{"compound": "LiAg2SbS4", "space_group": "I-4", "system": "-1% uniaxial strain along [110]", "method": "PET-OMat-S (machine-learned potential)", "cell volume per atom [A^3/atom]": 23.8}
{"compound": "InS", "space_group": "Pnnm, No. 58", "system": "-0.5% biaxial strain in the (001) plane", "method": "PBEsol+D3", "remark": "doubtful: it relaxed to a cell whose proportions differ from the given one's by over 8%", "cell volume per atom [A^3/atom]": 22.0, "experimental value": "unstrained InS (Pnnm): volume = 23.29 Å³/atom (diffraction)"}
{"compound": "BaLaCuO4", "space_group": "I4mm, No. 107", "system": "+1% biaxial strain in the (001) plane", "method": "r2SCAN meta-GGA", "cell volume per atom [A^3/atom]": 14.1}
{"compound": "OsRuFe2P8", "space_group": "C2/m, No. 12", "system": "+1% uniaxial strain along [001]", "method": "r2SCAN meta-GGA", "cell volume per atom [A^3/atom]": 13.8}
{"compound": "ordered Ge0.25Si0.75", "space_group": "I-42d, No. 122", "system": "-1.5% uniaxial strain along [100]", "method": "r2SCAN meta-GGA", "cell volume per atom [A^3/atom]": 20.6}
{"compound": "AgGeSiAs3", "space_group": "P1, No. 1", "method": "SevenNet-0 (machine-learned potential)", "cell volume per atom [A^3/atom]": 24.0}
{"compound": "CrAu2Pd", "space_group": "P4/mmm, No. 123", "method": "DFT (PBEsol)", "cell volume per atom [A^3/atom]": 15.6}
{"compound": "Ti2NbPt", "space_group": "Fm-3m, No. 225", "method": "DFT (PBEsol)", "cell volume per atom [A^3/atom]": 15.5}
{"compound": "Ba2ZrGeO6", "space_group": "P4/mmm, No. 123", "method": "rigid-ion Morse (force field)", "cell volume per atom [A^3/atom]": 13.5}
{"compound": "ordered Sn0.5Ge0.5Te", "space_group": "P4/mmm, No. 123", "method": "r2SCAN meta-GGA", "cell volume per atom [A^3/atom]": 29.5}
{"compound": "BaNiZnAl2", "space_group": "I4mm, No. 107", "method": "HISS", "cell volume per atom [A^3/atom]": 21.7}
{"compound": "KRb3Ag2Sb2", "space_group": "Pm, No. 6", "method": "DFT (PBEsol)", "cell volume per atom [A^3/atom]": 35.7}
{"compound": "ordered Mg0.5Zn0.5O", "space_group": "P3m1, No. 156", "system": "1 + 1 superlattice", "method": "rigid-ion Morse (force field)", "cell volume per atom [A^3/atom]": 11.8}
{"compound": "Ta4W3", "space_group": "P6/mmm, No. 191", "method": "DFT-LDA", "cell volume per atom [A^3/atom]": 17.1}
{"compound": "Sn2O", "space_group": "P-3m1, No. 164", "method": "HSE06 hybrid DFT", "cell volume per atom [A^3/atom]": 19.3}
{"compound": "Sr2NiAuP2", "space_group": "P-6m2, No. 187", "method": "DFT (PBEsol)", "cell volume per atom [A^3/atom]": 21.1}
{"compound": "Ga2AlP3", "space_group": "Cmc21, No. 36", "method": "PET-OMAD-S+D3(BJ) (machine-learned potential)", "cell volume per atom [A^3/atom]": 19.7}
{"compound": "LaYSe2", "space_group": "P4/mmm, No. 123", "method": "DFT (PBEsol)", "cell volume per atom [A^3/atom]": 25.3}
{"compound": "La2TaNb3Ru6", "space_group": "I4mm, No. 107", "method": "HSE03", "cell volume per atom [A^3/atom]": 18.0}
{"compound": "VPt", "space_group": "P4/mmm", "method": "PBEsol+D3(BJ)-ATM", "cell volume per atom [A^3/atom]": 13.5, "experimental value": "volume = 14.08 Å³/atom (diffraction)"}
{"compound": "Zn5S2SeTe2", "space_group": "R3m", "system": "+0.5% uniaxial strain along [1-100]", "method": "Stillinger-Weber (force field)", "cell volume per atom [A^3/atom]": 24.0}
{"compound": "CN", "space_group": "Pnnm", "system": "+0.5% biaxial strain in the (010) plane", "method": "r2SCAN meta-GGA", "cell volume per atom [A^3/atom]": 6.2}
{"compound": "YGaO2S", "space_group": "P4mm, No. 99", "method": "vdW-DF3-opt2", "cell volume per atom [A^3/atom]": 15.5}
{"compound": "LaAu3Ge", "space_group": "Cm", "method": "BEEF-vdW", "remark": "doubtful: it relaxed to a cell whose proportions differ from the given one's by over 8%", "cell volume per atom [A^3/atom]": 22.4}